First-principles data

crystal  symmetry  case  method  remark  result  expt.
HfSnO4  Pmmn  -  MACE-MPA-0 (machine-learned potential)  -  volume 11 Å³ per atom  -
ScN  P63mc  on the lattice of GaN  HSEsol  -  calculated smallest direct gap 4.292 eV  unstrained ScN (rock-salt, Fm-3m): smallest direct gap = 2.1 eV
Na2CuP  Cmcm  -1.2% uniaxial strain along [100]  BLYP+D3  -  electron effective mass 0.26 electron masses  -
TiF3  Pm-3m  -  DFT-LDA  doubtful: the cell isn't fully relaxed  density of states within about 0.4 eV of the Fermi level 0.514 states/eV per atom; spin polarisation near the Fermi level 69.09 %; highest zone-centre vibration of the computed cell 590.1 cm⁻¹; largest spin moment on one atom 0.866 μB  -
Na2O  Pn-3m  -  GGA-PBEsol  -  volume 21 Å³ per atom  Na2O (Fm-3m): volume = 14.25 Å³/atom (diffraction)
WP  P63/mmc  under 2.5 GPa pressure, NiAs-type starting geometry  r²SCAN  -  density of states within about 0.2 eV of the Fermi level 0.368 states/eV per atom; mean Fermi velocity 6.933 10⁵ m/s  -
LaBi3  Pm-3m  -  MACE-MPA-0 (machine-learned potential)  without LO-TO splitting  highest zone-center phonon 86 cm⁻¹  -
β-LiAl  -  -  GGA-PBE  -  lowest optical phonon at the zone centre (negative if imaginary) 266.2 cm⁻¹  -
InS  C2/m  -  PBE+D3(BJ)  -  shear modulus (Hill average) 20.45 GPa; Young's modulus (Hill average) 51.93 GPa; Poisson's ratio (Hill average) 0.270  -
MgCd2SnO4  Amm2  -1% uniaxial strain along [010]  LAK  -  hole mass (harmonic mean over directions) 0.650 m_e  -
HfB  Fm-3m  constrained to the HfC lattice  r²SCAN  -  bulk modulus 278 GPa  -
NbW3CrN5  P3m1  -1% isotropic strain within the (0001) plane  PET-OMat-S (machine-learned potential)  -  energy relative to the unstrained cell 3.707 meV/atom; mean in-plane stress, positive in tension -5.934 GPa  -